We ran optB88-vdW on CaMg2 (P63/mmc) and found that its volume per atom is 27.7 Å³/atom. Experiment gives it a volume of 28.74 Å³/atom (293 K, diffraction). We ran DFT (PBE) on pyrite-type SiP2 (Pa-3) and found that its volume per atom is 15.8 Å³/atom. In experiments on it, the volume is 15.28 Å³/atom (diffraction). We ran revPBE on orthorhombic PdK2Se10 (Pbam) (remark: it relaxed far from the starting structure) and found that its volume per atom is 41.4 Å³/atom. We ran rev-vdW-DF2 on cubic BiPdEr (F-43m) and found that its volume per atom is 24.4 Å³/atom.